- L12 scandium trialuminide: HSE06+SOC undoped conductivity over relaxation time (300 K) 820 ×10¹⁸ per Ω m s, undoped conductivity over relaxation time (600 K) 810 ×10¹⁸ per Ω m s, undoped conductivity over relaxation time (900 K) 810 ×10¹⁸ per Ω m s
- SrLiBO3 (space group P21/c, No. 14): r2SCAN meta-GGA volume 11.7 Å³ per atom; vs measured: volume = 11.64 Å³/atom (diffraction)